compound, space group, system, observed, functional, remark, result
TiNbSb, P4/nmm, -, -, r²SCAN, -, average DOS within approximately ±0.2 eV of the Fermi level 0.506 states/eV per atom
intermetallic Ag3Co3Al2, "Pm, #6", -, -, PET-OMat-S (machine-learned potential), -, V/N 14.3 Å³/atom
ordered ZrS0.5Se1.5, "Pmn2_1, #31", "two-dimensional structure, 2 layers thick", -, HSEsol, doubtful, ionization energy 6.21 eV
terbium tantalum oxide TbTaO4, "C2/c, #15", -, band gap 4.0 eV (optical transmittance), HISS, -, theoretical energy gap 5.84 eV
strontium copper fluoride SrCuF4, "I4/mcm, #140", "neutral strontium-site vacancy, 24-atom supercell", -, LDA+U, "doubtful: the moment doesn't fit the electron count, so bands are partly filled on this k-mesh", M_tot per cell 0.887 μ_B; maximum atom-resolved spin moment 0.650 μ_B
AuAg, Pmma, "(001) surface, 20.0 Å film", -, r²SCAN, -, surface formation energy 0.91 J/m²
Mg9Si5, P63/m, "Ir substituting for Si (site 1 of 3), 1 in 10", -, GGA-PBEsol, -, energy of substitution 0.30 eV
nickel niobium oxide NiNbO4, "I4_1md, #109", "neutral oxygen-site vacancy (next to 1 Nb and 2 Ni), 36-atom supercell", -, r²SCAN, -, M_tot per cell 8 μ_B; maximum atom-resolved spin moment 1.425 μ_B